Simulation summary

LDA predicts that trigonal TaZrTiSe₆ (space group P3m1) has a mean atomic volume of 21.0 Å³ per atom.

HSE06 predicts that tetragonal CuAu₂Sb (space group P4/mmm) has a calculated bandgap of 0.00 eV.

r²SCAN+rVV10 predicts that ZrTi3Co2Pb2 (space group Pm) has a D(E) averaged from about 0.2 eV below to about 0.2 eV above EF of 0.742 states/eV per atom.

DSH gives triclinic C₈H₂₂N₂O₂₀ (space group P-1) a calculated bandgap of 7.88 eV. Measurements on C8H22N2O20 (P-1) find an optical gap of 4.01 eV.

r2SCAN gives Sr3N2 (space group C2/m) (-3% uniaxial strain along [100]) a maximum first-shell bond length around nitrogen of 3.017 Å and a mean transverse strain ε_trans of 1.283 %.

HSE06+D3 predicts that monoclinic C₆H₁₈BGaO (space group P2₁/c) (at 1 gigapascals) has a lattice constant a of 10.85 Å, a cell length b of 7.396 Å, a cell length c of 11.90 Å, a density of 1.453 g/cm^3, a mean nearest-neighbor separation of 1.154 Å and a d_min(O–first shell) of 1.448 Å. In the lab, C6H18BGaO (P21/c) shows a = 11.531, b = 7.647, c = 12.552 Å (single crystal, 190 K, single-crystal X-ray diffraction, on the paper's own axes).

HSE06 predicts that B1 gallium nitride has a calculated smallest valence-to-conduction band gap at the same k-point of 4.224 eV. Experiment gives GaN (2H, P63mc) a band gap of 3.39 eV (300 K).

r2SCAN predicts that tetragonal AgHg₄ (space group I4/m) has a density of 13.07 g/cm^3 and a mean distance between the mercury site and the 12 closest atoms of 3.209 Å.

LDA predicts that tetragonal CClN (space group I4mm) (at 3 gigapascals) has a CBM effective mass of 1.16 m₀.

PET-OMat-S (machine-learned potential) gives Zr4WMn5 (space group P4/mmm) (remark: without LO-TO splitting) a maximum zone-center phonon frequency (no LO-TO splitting) of 269 cm-1.

PET-OMat-S (machine-learned potential) gives orthorhombic AuPd₃Nb₆ (space group Amm2) a polycrystalline shear modulus in the Voigt-Reuss-Hill approximation of 49.55 GPa, a Hill-averaged Young's modulus of 135.6 GPa, a Voigt-Reuss-Hill Poisson ratio ν_VRH of 0.368, a longitudinal wave velocity of the polycrystalline aggregate of 4.802 km/s, a S-wave velocity of the polycrystalline material of 2.196 km/s and a Debye temperature from elastic wave velocities of 284.6 K.

LDA gives tetragonal Pt₂NpGe₂ (space group I4/mmm) (remark: not the ground state) a D(E) averaged from about 0.2 eV below to about 0.2 eV above EF of 2.315 states/eV per atom, a spin polarization near EF of 61.81 % and a largest on-site spin moment of 3.518 μ_B.